Computed values

With PBEsol, we obtain for tetragonal AgPd₉Sn₂ [P4/mmm] an electronic DOS in a window of about ±0.4 eV centered on the Fermi energy of 0.785 states/eV per atom.

With PBEsol+DMFT, we obtain for a substitutional C impurity at the O site (CO) (next to 1 Cu) in orthorhombic CuO₃Sr₂ [Immm] (1 out of 15) a maximum dynamically screened moment of a d shell in the paramagnetic state of 0.098 Bohr magnetons and an instantaneous d-shell moment (maximum over sites) of 0.684 Bohr magnetons.

Calculations on a substitutional Ga impurity at the Si site (GaSi) (site 2 of 5) in hexagonal GeSi₅ [P-6m2] (1 out of 40) with mBEEF (remark: doubtful: it includes the strain energy of another functional's geometry) yield an energy of substitution of 0.49 eV.

With r2SCAN, we obtain for a substitutional Cu impurity at the Si site (CuSi) in ε-FeSi-type NiSi (1 out of 16) a cell length a of 4.455 Å, an average distance from the dopant site to its 7 nearest neighbors of 2.499 Å and a relative change in mean atomic volume of -0.632 %.

With PBEsol+D3, we obtain for a substitutional S impurity at the N site (SN) in cubic antiperovskite BiNSr₃ (1 out of 7) (remark: doubtful: it includes the strain energy of another functional's geometry) an energy of substitution of -1.39 eV.

Calculations on monoclinic Cl₈Ge₂Sn [C2/m] with r2SCAN+rVV10 yield a directional harmonic mean hole mass ⟨1/mh*⟩⁻¹ of 0.839 m_e.

With LDA, we obtain for tetragonal In₉Mg₂Sr [P4/mmm] (remark: doubtful) an electronic DOS in a window of about ±0.4 eV centered on the Fermi energy of 0.433 states/eV per atom.

With TM, we obtain for rhombohedral Bi₂FeO₆Ti [R3] a maximum atom-resolved spin moment of 3.550 Bohr magnetons.

Calculations on a neutral As monovacancy (VAs) (site 5 of 5) in orthorhombic As₅Ga₂In₄P [Pmm2] (periodic cell with 24 atoms) with r2SCAN (remark: doubtful) yield a net μ_spin per cell of 0.469 Bohr magnetons and a maximum atom-resolved spin moment of 0.055 Bohr magnetons.

Calculations on a (101) film of Mg5Y (about 13 Å thick ({301} on the underlying tetragonal axes), with Cd for the outermost Mg) with r2SCAN yield an electronic DOS in a window of about ±0.2 eV centered on the Fermi energy of 0.662 states/eV per atom.

With r2SCAN, we obtain for BaZnO2 [Pna21] a V/N of 17.1 Å³/atom. As measured, BaZnO2 (P3121) has a volume of 16.84 Å³/atom (diffraction).

Calculations on a two-dimensional crystal of monoclinic ordered WSe₀.₅Te₁.₅ [P2/m] (1L) with r2SCAN yield an average electron effective mass of 0.35 m_e.